Calculated properties

Within r²SCAN, Sn8IrW7O32 (space group #1) is found to have a bulk modulus of 73 GPa. Within HSE06, AlTe (aluminum monotelluride) (space group #164) is found to have a calculated energy gap of 1.5 eV. ThMgPb (space group #139) was studied in r²SCAN, where its volume equals 28 Å³ per atom. ScTi5N6 (space group #12) was studied in r²SCAN, where its volume equals 10 Å³ per atom. Within r2SCAN+rVV10, Pb(HCO2)2 (lead formate) (space group #19) is found to have a position of the hole polaron level relative to the valence band edge of 1.34 eV and a self-trapped hole (STH) binding energy of 0.411 eV. Within r²SCAN, a (101)-oriented surface of ZrPd2Al5 (space group #139) is found to have an E_vac − E_F of 4.6 eV. Within r²SCAN, Pd5PbP (space group P4/mmm) is found to have a mass per unit volume of 11.34 g/cm³, an energy relative to competing phases of -3 meV/atom, a cohesive energy E_c of 4.26 eV/atom and a total DOS at the Fermi energy of 0.37 per eV per atom. Cs16Ag8LuSc7Br48 (space group #225) was studied in HSEsol, where its mass per unit volume equals 4.67 g/cm³ and its energy relative to competing phases equals 4 meV/atom. defect chalcopyrite cadmium gallium telluride was studied in r2SCAN+rVV10, where its mass per unit volume equals 5.66 g/cm³, its energy relative to competing phases equals -16 meV/atom and its cohesive energy E_c equals 2.93 eV/atom. In the lab, it shows a density of 5.63 g/cm³ (defect chalcopyrite, 298 K). Within r²SCAN, Ti2ZnN (space group #63) (remark: −2.21 eV on another face) is found to have an adsorption energy E_ads of F at the r2SCAN level of -1.671 eV. Within r2SCAN+rVV10, Sc2Ti2O7 (space group #227) is found to have a mass per unit volume of 4.24 g/cm³, an energy relative to competing phases of 76 meV/atom and a cohesive energy E_c of 7.01 eV/atom. SrIr4Ge5As (space group #23) (no spin) was studied in r²SCAN, where its shear modulus equals 51.1 GPa and its Young modulus equals 138 GPa. NiSn15Te16 (space group #160) was studied in r2SCAN+rVV10, where its ΔE_f equals -0.2 eV/atom. Within r2SCAN+rVV10, VOBr (vanadium(III) oxybromide) (space group #59) is found to have a volume of 18 Å³ per atom. Measurements on it find a volume of 17.92 Å³/atom (diffraction). Within r²SCAN, the (001) surface of Gd2GaSn (space group Amm2) is found to have a γ_surf of 0.8 J/m^2. Within HSEsol, Cs16AgCu15Se16 (space group #12) is found to have a ΔE_f of -0.8 eV/atom. HfCd8Sn4Ge3P16 (space group #82) was studied in r2SCANh, where its calculated band gap in the presence of spin-orbit coupling equals 1.75 eV, its mass per unit volume equals 4.86 g/cm³ and its energy relative to competing phases equals 44 meV/atom. DyZn5 (space group #191) was studied in r2SCAN+rVV10 (remark: 4f moments left out), where its net spin moment equals 0.0 Bohr magnetons per atom. K6HgS4 (space group P63mc) was studied in DD-RSH-CAM with spin-orbit coupling, where its calculated energy gap equals 3.8 eV. Within r²SCAN, Hf5Zr3N2 (space group #72) is found to have a shear modulus of 44 GPa and a Young modulus of 119 GPa. CaB4 (calcium tetraboride) (space group #127) was studied in r2SCAN+rVV10, where its mass per unit volume equals 2.66 g/cm³, its energy relative to competing phases equals -26 meV/atom, its cohesive energy E_c equals 5.96 eV/atom and its total DOS at the Fermi energy equals 0.13 per eV per atom. Mn6AlGe (space group #123) was studied in r2SCAN+rVV10, where its maximum local magnetic moment equals 3.59 μB, its magnetic polarization J equals 0.35 T, its absolute value of the spin polarization at E_F equals 73 % and its energy of the lowest non-ferromagnetic order relative to the ferromagnetic state equals -175 meV per magnetic atom. Within r²SCAN, TiV2N (space group #139) is found to have a net spin moment of 0.0 Bohr magnetons per atom. A (100)-oriented surface of Sr2Ga2O5 (space group #61) was studied in r²SCAN, where its H2O adsorption energy at a metal or metalloid cation site equals -1.13 eV, its NH3 adsorption energy at a metal or metalloid cation site equals -0.90 eV and its E_ads(H2O) − E_ads(NH3) on a metal or metalloid ion equals -0.22 eV. Within r2SCAN+U, SrCuF4 (space group #140) is found to have a calculated derivative of the energy gap with respect to ln V of -0.82 eV, a dE_g/dP of 11.1 meV per GPa, a calculated direct-gap volume deformation potential a_V of -0.90 eV and an increase in the magnetic moments when the cell volume grows by 1% of 0.04 %. InSn3Bi (space group #11) was studied in r2SCAN+rVV10, where its net spin moment equals 0.0 Bohr magnetons per atom. Within r2SCAN+rVV10, YCuIn2 (space group #139) is found to have a bulk modulus of 75 GPa. Within HSE06, Ba2P2S6 (barium hexathiohypodiphosphate) (space group #14) is found to have a calculated energy gap of 4.2 eV. Experimentally, it has a band gap of 4.3 eV (powder, 295 K, UV-vis diffuse reflectance). Within r²SCAN, GdNi2P2 (space group #139) is found to have a maximum local magnetic moment of 7.03 μB, a magnetic polarization J of 0.00 T, an absolute value of the spin polarization at E_F of 0.00 % and an energy of the lowest non-ferromagnetic order relative to the ferromagnetic state of -5 meV per magnetic atom. Within r²SCAN, a (210)-oriented surface of HfRh3B (space group #221) is found to have a γ_surf of 2.4 J/m^2. Within r²SCAN, a (20-23)-oriented surface of Hf4GaN2 (space group #194) is found to have a γ_surf of 2.1 J/m^2. Within r2SCAN+rVV10, Nb3N2 (space group #71) is found to have a volume of 12 Å³ per atom.